Calculated properties

At the EV93 level, Se4TeO (C2) shows a R(589 nm) of 43.78 %, an extinction coefficient k at 589 nm of 1.461, a real refractive index (193 nm) of 1.474 and an extinction coefficient k at 193 nm of 1.178.
According to HSE12, C on the N site (next to 4 In) in GaIn4N5 (I-4) (1 out of 15) has a calculated largest spacing between adjacent energy levels near the Fermi level of 0.658 eV, a calculated electronic gap between occupied and empty levels of 0.658 eV, a net μ_spin per cell of 1 μ_B and a highest spin magnetic moment among all atomic sites of 0.482 μ_B. Experimentally, Ga0.2In0.8N (alloy, P63mc) has a band gap of 0.98 eV (film, 10 K, photoluminescence).
According to MACE-MPA-0 (machine-learned potential), NiCoAs (Pnma) has a K0 of 181 GPa.
According to PET-OMat-S (machine-learned potential), a neutral Mg vacancy defect in MnMg2Se3 (Cm) (30-site supercell, all Δμ = 0 relative to the elemental phases) (remark: not the ground state) has a defect formation enthalpy ΔHf of 3.73 eV.
According to r²SCAN+D3(BJ), Mg on the Sc site (12-fold site) in Pd4Sc5Si6 (C2/m) (1 out of 10) has a DOS near EF (about ±0.4 eV) of 0.321 states/eV per atom.
At the BLYP level, Li on the Mg site in CdMgS2 (P-4m2) (1 out of 8) shows a calculated largest spacing between adjacent energy levels near the Fermi level of 1.885 eV and a calculated electronic gap between occupied and empty levels of 0.000 eV.
According to r²SCAN, LiCsGeF6 (C2) has a median optical transition energy of 15.16 eV.
At the HSE level, Hf on the Ta site in TaGaO4 (I4_1md) (1 out of 8) shows a calculated largest spacing between adjacent energy levels near the Fermi level of 3.913 eV and a calculated electronic gap between occupied and empty levels of 0.000 eV. When undoped TaGaO4 (P2/c) is measured, the band gap is 4.61 eV (powder, diffuse reflectance).
At the PET-OMat-S (machine-learned potential) level, AlCoTi (P-62m) shows a lowest zone-center optical phonon frequency (negative if imaginary) of 133.9 cm-1.
At the r²SCAN level, Sb substituting for Si in Cu2CdSiS4 (Pmn21) (1 in 4) shows a substitutional energy of 2.68 eV.
According to DFT-LDA, Ga on the Hg site (site 2 of 2) in Zn2Hg3Te5 (C2) (1 out of 9) (remark: doubtful: it includes the strain energy of another functional's geometry) has a substitutional energy of 0.41 eV.
According to r²SCAN, Zn4SeTe3 (Cm) has a K0 of 53 GPa.
According to r²SCAN+D3(BJ), Cd substituting for Sb (site 4 of 6) in BiInSb6Te12 (P1) (1 in 12) has a lattice parameter a of 4.282 angstrom, a lattice parameter b of 7.414 angstrom, a unit cell dimension c of 20.52 angstrom, an average distance from the impurity site to the 6 nearest atoms of 3.037 angstrom and a per-atom volume change ΔV/V0 of -1.150 %.
At the SevenNet-l3i5 (machine-learned potential) level, a (110) slab of rutile VO2 (P4_2/mnm) (9.6-Å-thick slab) shows a surface formation energy of 0.65 J m-2.
According to HSE, a (100) slab of PdRhAs (P4/nmm) (7.7-Å-thick slab) has an electron work function of 4.65 eV.
According to HSE, the (110) surface of CoPd4Al5 (P4/mmm) (8.5 Å film) (remark: doubtful) has an electron work function of 4.80 eV.